Calculated properties

Q: What does LDA give for Sn3CoHf2 [Cmmm, No. 65]?
A: The formation energy is -0.11 eV per atom.

Task: estimate the HSE06 result for AlK2F6 [P-3m1, No. 164].
Answer: density of states within about 0.2 eV of the Fermi level 0.982 states/eV per atom

Task: estimate the AM05 result for Mn4ZrTa [F-43m, No. 216].
Answer: magnetic moment 0.46 μB per atom

Task: estimate the PBEsol result for SnCdPb3Te5 [R3m, No. 160] (remark: without LO-TO splitting).
Answer: highest zone-center phonon 130 cm⁻¹

Task: estimate the r²SCAN result for discandium trisulfide [R-3c, No. 167].
Answer: calculated band gap 1.90 eV
As measured, Sc2S3 (Fddd) has a band gap of 2.8 eV.

Q: What does WC give for Sc2C3N6 [C2/m, No. 12]?
A: The volume is 10.7 Å³ per atom.

Task: estimate the r²SCAN result for GaAl3P2As2 [Amm2, No. 38] (-1.6% uniaxial strain along [100]).
Answer: lattice constant a 3.879 Å, lattice constant b 7.883 Å, lattice constant c 11.22 Å, density 3.508 g/cm³, mean distance to the nearest neighbour 2.390 Å and shortest distance from P to its first shell of neighbours 2.373 Å

Task: estimate the PET-OMat-S+D3(BJ) (machine-learned potential) result for AlInP2 [P3m1, No. 156] (-1.5% uniaxial strain along [0001]).
Answer: volume 22.6 Å³ per atom

Task: estimate the DD-RSH-CAM+SOC result for zinc-blende CdTe [F-43m] (+1.6% uniaxial strain along [110]).
Answer: calculated band gap 1.45 eV
In experiments on unstrained CdTe (zinc blende, F-43m), the band gap is 1.5 eV.

Q: What does optB86b-vdW give for Sc3O4Br [P4/mmm, No. 123]?
A: The volume is 14.3 Å³ per atom.

Q: What does PBEsol give for Mg2SiGeAs4 [I-4]?
A: The formation energy is -0.26 eV per atom.

Q: What does r²SCAN give for AlZnLa [Imm2, No. 44] (remark: doubtful)?
A: The electron-phonon coupling constant λ is 0.237 and the electrons' mean free path at 300 K is 8.943 nm.

Task: estimate the DD-r2SCANH result for 3R-WS2 [R3m] (+4.5% shear strain between [1-100] and [11-20]).
Answer: calculated smallest direct gap 2.338 eV
In experiments on unstrained WS2 (3R, R3m), the smallest direct gap is 2.06 eV (77 K, A exciton transition energy, exciton binding not added).

Q: What does r²SCAN give for ZnAu2Pd [P4mm, No. 99]?
A: The density of states within about 0.2 eV of the Fermi level is 0.284 states/eV per atom, the mean Fermi velocity is 9.855 10⁵ m/s, the Drude plasma energy (mean over directions) is 7.311 eV, the Drude plasma energy (in the basal plane) is 7.051 eV, the Drude plasma energy (along c) is 7.807 eV and the resistivity times mean free path, ρλ (mean over directions) is 10.28 10⁻¹⁶ Ω m².

Task: estimate the HSE06 result for Ge3HfO8 [P2/m, No. 10].
Answer: calculated smallest direct gap 3.449 eV

Task: estimate the r²SCAN result for AgYTe2 [C2/m, No. 12] (remark: doubtful).
Answer: electron effective mass 0.55 electron masses

Task: estimate the PET-OMAD-S (machine-learned potential) result for Cu3Au-type Ir3Hf.
Answer: volume 15.1 Å³ per atom
In experiments on Ir3Hf (Pm-3m), the volume is 15.13 Å³/atom (diffraction).

Task: estimate the PBEsol result for B3As2Sb [Imm2, No. 44] (+1.2% biaxial strain in the (010) plane).
Answer: energy relative to the unstrained cell 4.101 meV/atom and mean in-plane stress, positive in tension 3.633 GPa

Task: estimate the HSE06 result for GaHg2AgS4 [I-42m, No. 121] (-1% biaxial strain in the (001) plane).
Answer: calculated band gap 1.20 eV

Task: estimate the r²SCAN result for Cd3BeTe4 [I-42m, No. 121].
Answer: formation energy -0.52 eV per atom

Task: estimate the LDA result for Zn5STe4 [I-4, No. 82].
Answer: bulk modulus 60 GPa

Q: What does PBEsol give for Rh2FeTa [P4/mmm, No. 123]?
A: The bulk modulus is 240 GPa.

Q: What does GAM give for silver aluminium oxide [P63/mmc, No. 194] (+1.5% biaxial strain in the (11-20) plane)?
A: The volume is 12.0 Å³ per atom.
In experiments on unstrained AgAlO2 (P63/mmc), the volume is 11.09 Å³/atom (diffraction).

Task: estimate the SCAN result for ZrHf3C [Pm-3m, No. 221].
Answer: density of states within about 0.2 eV of the Fermi level 1.226 states/eV per atom